DFT results

Cu3F2Br4 in I4/mmm | PBE | theoretical band gap: 0.00 eV
YSc2AlN4 in P1 | PBE0 | theoretical band gap: 2.26 eV
ZrNbN2 in P4/mmm, +1% biaxial strain in the (001) plane, other dimensions held | PBE | theoretical band gap: 0.00 eV
PbGeSe3 in Cm | r2SCAN | theoretical band gap: 0.00 eV
indium aluminum phosphide InAlP2 in #115 | PBE | theoretical band gap: 1.57 eV [observed: Al0.5In0.5P (alloy, F-43m): smallest direct gap = 2.69 eV (film, 5 K)]
aluminum indium nitride Al2InN3 in #164, -2% biaxial strain in the (0001) plane | HSE06@PBE | theoretical band gap: 3.70 eV
SrC2N2S2 in #15, -2% biaxial strain in the (001) plane | HSE06@PBE | theoretical band gap: 4.99 eV
CeOSe in #216, on the lattice of CeOS | PBE+D3(BJ) | theoretical band gap: 1.11 eV
MgZnO2 in P-4m2, -1.6% biaxial strain in the (110) plane | HSE06@PBE | theoretical band gap: 3.59 eV [observed: MgZnO2 (alloy, P63mc): band gap = 4.5 eV (film)]
BST 50/50 in #8, +4.5% biaxial strain in the (001) plane | PBE0 | theoretical band gap: 4.74 eV [observed: Ba0.5Sr0.5TiO3 (alloy, Pm-3m): optical gap = 3.96 eV (film)]
barium lead tin oxide BaPbSn2O6 in #38, +1.6% biaxial strain in the (001) plane | GW (G0W0@PBE) | theoretical band gap: 1.32 eV
CuFeC2O6 in #148 | r2SCAN (remark: doubtful: the gap is so narrow that the bands may be crossed or inverted) | theoretical band gap: 0.08 eV
GeSi2O6 in #5 | r2SCAN | theoretical band gap: 5.26 eV
cesium silver yttrium bromide Cs2AgYBr6 in #123, P4/mmm order with 67% unlike pairs | vdW-DF | theoretical band gap: 2.31 eV
cubic lithium iodide | GW (G0W0@PBE) | theoretical band gap: 6.15 eV [observed: band gap = 6.1 eV (NaCl structure)]
GaB3As4 in #25 | PBEsol | theoretical band gap: 0.27 eV
hafnium titanium boride HfTiB2 in #26 | LDA | theoretical band gap: 0.00 eV
BaHgPbSe3 in P-6, at 2 GPa | r2SCAN | theoretical band gap: 0.00 eV
lithium tantalum niobium oxide Li2TaNbO6 in #148 | HSE06@PBE | theoretical band gap: 4.74 eV
SnGe6Si in #156 | PBE | theoretical band gap: 0.00 eV
intermetallic MoCu5 in #167 | PBE | theoretical band gap: 0.00 eV
Cu3Ti-type Cu3Sn, +3.6% biaxial strain in the (001) plane | PBE+D3(BJ) | theoretical band gap: 0.00 eV [observed: unstrained Cu3Sn (phase not stated): band gap = 0 eV (a metal, no gap)]
MgGe3Zn2O6 in #156 | rVV10 | theoretical band gap: 0.71 eV
CuGeO2, sheet | PBEsol | theoretical band gap: 0.00 eV
TiGeSi2O8 in #156, at 15 GPa | LDA | theoretical band gap: 4.74 eV
tin platinum telluride SnPtTe4 in #10, -3% biaxial strain in the (010) plane | r2SCAN | theoretical band gap: 0.00 eV
yttrium scandium gallium nitride YScGaN3 in #156 | HSE06 | theoretical band gap: 1.81 eV
Sn2GeSiO8 in Cmmm, +1.2% uniaxial strain along [001] | HSE06@PBE | theoretical band gap: 3.20 eV
nickel gallium tin oxide NiGa2SnO6 in #187 | optB88-vdW | theoretical band gap: 0.00 eV
lithium hexachloroniobate in #148 | PBE0@PBE | theoretical band gap: 4.36 eV
intermetallic Co3Pd2 in #139, spins ferromagnetic | PBEsol | theoretical band gap: 0.00 eV
aluminum indium arsenide Al3InAs4 in #215 | GW (G0W0@PBE) | theoretical band gap: 1.87 eV